Computed values

Formula	Symmetry	System	Method	Remark	Result	measured
wurtzite cadmium oxide	-	uniaxially strained by -1% along [11-20]	PET-OMat-S (machine-learned potential)	-	mean atomic volume 17.0 Å³ per atom	unstrained CdO (Fm-3m): volume 12.94 Å³/atom (diffraction)
IrPtNiSi3	Pmm2	-	PET-OMat-S (machine-learned potential)	-	E_form -0.38 eV/atom	-
MgPdAu6	I4/mmm	-2.4% (001) biaxial strain	EAM (force field)	-	total energy per atom referenced to zero strain 5.728 meV atom⁻¹; mean in-plane stress σ_∥ (positive = tensile) -2.447 GPa	-
EuAg2Cu9	P63/mmc	-	PBE+U	-	E_form -0.03 eV/atom	-
wurtzite-kesterite Ag2ZnSiS4	-	uniaxially strained by -1.5% along [010]	HSE	-	unit-cell parameter a 6.457 angstrom; b-axis lattice constant 6.501 angstrom; unit-cell edge length c 10.25 angstrom; mass density 4.324 g cm⁻³; average distance from each atom to its closest neighbor 2.257 angstrom; distance from silicon to the closest atom in its first coordination shell 2.126 angstrom	unstrained Ag2ZnSiS4 (monoclinic, Pc): density 4.366 g/cm³ (calculated from X-ray cell)
In3AlGa2N3Sb3	P31m	-	PET-MAD-S 1.6 (machine-learned potential)	without LO-TO splitting	highest optical phonon frequency at Γ 691 cm^-1	-
AuCd2AlTe4	I-42m	in the unit cell of AgCd2AlTe4	PBE0	-	theoretical smallest valence-to-conduction band gap at the same k-point 1.790 eV	-
V2Te	C2/m	-	GGA-PBEsol	-	mean atomic volume 17.0 Å³ per atom	-
Ni7Pb	Fm-3m	-	PET-OMat-S (machine-learned potential)	-	mean atomic volume 12.3 Å³ per atom	-
NbW2Se4Te2	P3m1	-	LDA	-	DOS within ~0.2 eV of E_F 0.499 states/eV per atom	-
Re8Ge	I4/mmm	-	HSE	-	theoretical band gap 0.00 eV	-
UAg2Si2	I4/mmm	-	HISS	-	magnetization M 0.00 Bohr magnetons per atom	-
TaNb3Pt4Si4	Pm	-	WC	-	DOS within ~0.4 eV of E_F 0.560 states/eV per atom	-
Co3Ni	P-6m2	-0.5% biaxial strain in the (0001) plane	GGA-PBEsol	-	magnetization M 1.39 Bohr magnetons per atom	-
CdFeC2O6	R-3	AFM stacking of FM (0001) layers	GGA-PBEsol	-	mean atomic volume 10.4 Å³ per atom	-
V3Re5	P4/mmm	-	GGA-PBEsol	-	RI at 589 nm 4.247; RI at 193 nm 1.056	-
Fe6C3N2	R-3m	under 6 GPa pressure	r2SCAN+rVV10	-	mean atomic volume 8.8 Å³ per atom	-
cobalt antimonate	P-31m	-	PBEsol+DMFT	-	largest long-lived d-shell local moment in the paramagnetic state 2.879 μB; largest instantaneous d-shell magnetic moment 2.904 μB	-
Li2SnSTe2	P3m1	-	GGA-PBEsol	without LO-TO splitting	highest optical phonon frequency at Γ 283 cm^-1	-
V2Mn	I4/mmm	-	r2SCAN+SOC	-	DOS within ~0.2 eV of E_F 0.464 states/eV per atom	-
ZnPtO3	Cmmm	-	WC	doubtful: the gap is so narrow that the bands may be crossed or inverted	theoretical band gap 0.13 eV	-
potassium tetrachloroplumbate(II)	C2/m	-	PET-OMat-S (machine-learned potential)	-	bulk elastic modulus 15 GPa	-
Ge4SSe3	Pm	-1% uniaxial strain along [010]	LDA	doubtful: it relaxed to a cell whose proportions differ from the given one's by over 8%	mean atomic volume 21.6 Å³ per atom	-
Sr3Ga3Ge2TaO14	P321	-	HSE	-	theoretical band gap 5.37 eV	-